Simulation summary

- Ti3NiSi8 [Amm2]: r²SCAN V/N 14.3 A^3/atom
- orthorhombic BeGeTaW$_5$ [Pmm2]: r²SCAN V/N 15.1 A^3/atom
- RbZn4SbAs2 [P4/nmm]: r²SCAN V/N 24.0 A^3/atom
- trigonal O$_6$Pb$_2$Zr [P-31m]: HSE06+D3 V/N 14.1 A^3/atom
- rhombohedral CaF$_6$Li$_2$Mg [R-3]: r²SCAN V/N 11.7 A^3/atom
- BeClF [Cc]: r2SCANh V/N 18.0 A^3/atom
- orthorhombic Ca$_2$GeO$_4$ [Cmce]: r²SCAN V/N 11.6 A^3/atom; vs lab value: Ca2GeO4 (Pnma): volume = 14.46 Å³/atom (295 K, diffraction)
- rhombohedral CuLiS [R3]: HSE V/N 15.3 A^3/atom